compound	symmetry	case	functional	result	experimental value
Hg3ZnSeTe3	#160	constrained to the Cd3ZnSeTe3 lattice	DFT-PBE	mean nearest-neighbor separation 2.719 Å; ⟨d⟩ from the Hg site to its 4 NNs 2.813 Å	-
perovskite-type YRh3B	#221	-	DFT-r2SCAN	atomic volume 14.6 A^3/atom	volume = 14.44 Å³/atom (diffraction)